First-principles data

Q: What does r²SCAN give for NiPtCo2Si4 (space group Pm) (+1.2% uniaxial strain along [010])?
A: The lattice constant a is 5.126 Å, the b is 3.376 Å, the unit-cell parameter c is 5.802 Å, the calculated density is 8.003 g cm⁻³, the average nearest-neighbour interatomic distance is 2.280 Å and the d_min(Ni–first shell) is 2.325 Å.

Q: What does PBE give for L12 Ag3Mg?
A: The lattice constant a is 4.161 Å, the calculated density is 8.018 g cm⁻³ and the average nearest-neighbour interatomic distance is 2.942 Å.
In experiments on it, a = 4.109 Å (diffraction).

Task: estimate the PBE+D3(BJ) result for MoSeTe (space group P-6m2) (+2.25% uniaxial strain along [1-100]).
Answer: lattice constant a 3.432 Å, unit-cell parameter c 13.13 Å, calculated density 7.606 g cm⁻³, average nearest-neighbour interatomic distance 2.621 Å, d_min(Se–first shell) 2.549 Å and longest Se bond length in the first coordination shell 2.568 Å

Task: estimate the PBE+U result for NaCrOF3 (space group P21).
Answer: lattice constant a 5.261 Å, b 5.069 Å, unit-cell parameter c 6.520 Å and conventional unit cell angle β 109.6 degrees

Q: What does PBEsol give for Ga4PBi2Sb (space group I-42m) (at 1 GPa)?
A: The lattice constant a is 5.994 Å, the unit-cell parameter c is 12.04 Å, the calculated density is 6.522 g cm⁻³, the average nearest-neighbour interatomic distance is 2.494 Å, the d_min(Bi–first shell) is 2.681 Å and the longest Bi bond length in the first coordination shell is 2.681 Å.

Q: What does PBE give for FeCoNi (space group I4mm)?
A: The lattice constant a is 2.490 Å, the unit-cell parameter c is 10.83 Å, the calculated density is 8.580 g cm⁻³, the average nearest-neighbour interatomic distance is 2.487 Å, the d_min(Fe–first shell) is 2.490 Å and the longest Fe bond length in the first coordination shell is 2.545 Å.

Task: estimate the PBE result for VWO4 (space group P2/m) (+1.5% uniaxial strain along [001]).
Answer: lattice constant a 4.718 Å, b 2.849 Å, unit-cell parameter c 4.841 Å, calculated density 7.629 g cm⁻³, average nearest-neighbour interatomic distance 1.972 Å and d_min(V–first shell) 1.983 Å

Q: What does PBE give for Sc2H3P3O9 (space group P6_3/m) (-1.5% biaxial strain in the (0001) plane)?
A: The lattice constant a is 8.415 Å, the unit-cell parameter c is 7.827 Å, the calculated density is 2.282 g cm⁻³, the average nearest-neighbour interatomic distance is 1.550 Å, the d_min(Sc–first shell) is 2.025 Å and the longest Sc bond length in the first coordination shell is 2.215 Å.
Measurements on unstrained Sc2H3P3O9 (P63/m) find a = 8.306, c = 7.697 Å (293 K, diffraction).

Q: What does PBEsol give for ScInN2 (space group Pna2_1) (+1.2% uniaxial strain along [100])?
A: The lattice constant a is 6.188 Å, the b is 7.020 Å, the unit-cell parameter c is 5.449 Å, the calculated density is 5.269 g cm⁻³, the average nearest-neighbour interatomic distance is 2.107 Å and the d_min(In–first shell) is 2.160 Å.

Q: What does r²SCAN give for LuLaMgO4 (space group I4mm) (at 12 GPa)?
A: The lattice constant a is 3.724 Å, the unit-cell parameter c is 11.85 Å, the calculated density is 8.127 g cm⁻³, the average nearest-neighbour interatomic distance is 2.023 Å, the d_min(O–first shell) is 1.863 Å and the longest O bond length in the first coordination shell is 2.230 Å.

Q: What does PBEsol give for AlGaIn2O6 (space group P-6m2) (-1.5% biaxial strain in the (0001) plane)?
A: The lattice constant a is 3.240 Å, the unit-cell parameter c is 12.12 Å, the calculated density is 6.364 g cm⁻³, the average nearest-neighbour interatomic distance is 1.957 Å, the d_min(Al–first shell) is 1.871 Å and the longest Al bond length in the first coordination shell is 1.888 Å.

Q: What does r²SCAN give for CoPt3GeSi3 (space group Pm) (-1.5% biaxial strain in the (001) plane)?
A: The lattice constant a is 5.381 Å, the b is 3.488 Å, the unit-cell parameter c is 6.073 Å, the calculated density is 11.67 g cm⁻³, the average nearest-neighbour interatomic distance is 2.359 Å and the d_min(Si–first shell) is 2.308 Å.

Q: What does PBE give for Al2Ti (space group Cmmm) (-1% uniaxial strain along [010])?
A: The lattice constant a is 3.942 Å, the b is 12.03 Å, the unit-cell parameter c is 4.017 Å, the calculated density is 3.550 g cm⁻³, the average nearest-neighbour interatomic distance is 2.724 Å and the d_min(Ti–first shell) is 2.724 Å.
In experiments on Al2Ti (Cmmm), a = 3.959, b = 12.094, c = 4.032 Å (diffraction, on the paper's own axes). In experiments on unstrained Al2Ti (I41/amd), the density is 3.512 g/cm³ (X-ray density).

Task: estimate the PBE result for a 2D form of Mo2SeS3.
Answer: lattice constant a 6.428 Å, b 11.14 Å, average nearest-neighbour interatomic distance 2.432 Å, vertical distance between the top and bottom atoms 3.461 Å, d_min(Se–first shell) 2.543 Å and longest Se bond length in the first coordination shell 2.545 Å

Task: estimate the PBE result for LuLa3O4Cl4 (space group I4mm).
Answer: lattice constant a 5.744 Å, unit-cell parameter c 13.95 Å, calculated density 5.752 g cm⁻³ and average nearest-neighbour interatomic distance 2.574 Å

Task: estimate the PBEsol result for CoCaSi2O6 pyroxene (+2% uniaxial strain along [010]).
Answer: lattice constant a 9.803 Å, b 9.016 Å, unit-cell parameter c 5.167 Å, calculated density 3.788 g cm⁻³, average nearest-neighbour interatomic distance 1.736 Å and d_min(Ca–first shell) 2.317 Å
Measurements on CoCaSi2O6 (C2/c) find a = 9.806, b = 8.95, c = 5.243 Å (single crystal, single-crystal X-ray diffraction, on the paper's own axes).

Task: estimate the PBEsol result for NiPt2Co (space group P3m1) (+1.5% biaxial strain in the (0001) plane).
Answer: lattice constant a 2.704 Å, unit-cell parameter c 8.406 Å, calculated density 15.84 g cm⁻³, average nearest-neighbour interatomic distance 2.501 Å, d_min(Pt–first shell) 2.587 Å and longest Pt bond length in the first coordination shell 2.880 Å

Q: What does PBE+D3(BJ) give for YLuCl6 (space group C2) (-0.5% uniaxial strain along [100])?
A: The lattice constant a is 6.735 Å, the b is 11.71 Å, the unit-cell parameter c is 6.375 Å, the calculated density is 3.360 g cm⁻³, the average nearest-neighbour interatomic distance is 2.600 Å and the d_min(Cl–first shell) is 2.592 Å.

Q: What does PBEsol give for ZnS (space group R3m) (at 12 GPa)?
A: The lattice constant a is 3.639 Å, the unit-cell parameter c is 44.76 Å, the calculated density is 4.729 g cm⁻³, the average nearest-neighbour interatomic distance is 2.230 Å and the closest interatomic contact involving zinc is 2.229 Å.
In experiments on ZnS (15R, R3m) at ambient pressure, a = 3.82, c = 46.8 Å (hexagonal axes). In experiments on ZnS (phase not stated) at ambient pressure, the density is 4.08 g/cm³ (CVD).

Task: estimate the r²SCAN result for vanadium nitride (space group P6_3/mmc).
Answer: lattice constant a 2.749 Å, unit-cell parameter c 5.270 Å, calculated density 6.256 g cm⁻³, average nearest-neighbour interatomic distance 2.063 Å, d_min(V–first shell) 2.063 Å and longest V bond length in the first coordination shell 2.063 Å
In experiments on VN (Fm-3m), the density is 6.1 g/cm³ (given as specific gravity).

Q: What does r²SCAN give for GeBi2S2Te2 (space group I-4m2)?
A: The lattice constant a is 5.900 Å, the unit-cell parameter c is 12.02 Å, the calculated density is 6.429 g cm⁻³, the average nearest-neighbour interatomic distance is 2.887 Å, the d_min(S–first shell) is 2.836 Å and the longest S bond length in the first coordination shell is 2.955 Å.

Q: What does PBEsol give for YInGa2Al2P6 (space group Cm)?
A: The lattice constant a is 14.90 Å, the b is 3.975 Å, the unit-cell parameter c is 9.559 Å, the calculated density is 3.570 g cm⁻³, the average nearest-neighbour interatomic distance is 2.396 Å and the conventional unit cell angle β is 106.7 degrees.

Q: What does PBEsol give for Hf2Mo2CN3 (space group P-6m2) (-1.5% uniaxial strain along [11-20])?
A: The lattice constant a is 2.968 Å, the unit-cell parameter c is 11.41 Å, the calculated density is 11.61 g cm⁻³, the average nearest-neighbour interatomic distance is 2.215 Å, the d_min(Hf–first shell) is 2.243 Å and the longest Hf bond length in the first coordination shell is 2.247 Å.

Q: What does LDA give for Mn3Pt (space group P63/mmc) (+4.5% uniaxial strain along [1-100])?
A: The lattice constant a is 5.273 Å, the unit-cell parameter c is 3.927 Å, the calculated density is 13.02 g cm⁻³, the average nearest-neighbour interatomic distance is 2.381 Å, the d_min(Mn–first shell) is 2.325 Å and the longest Mn bond length in the first coordination shell is 2.937 Å.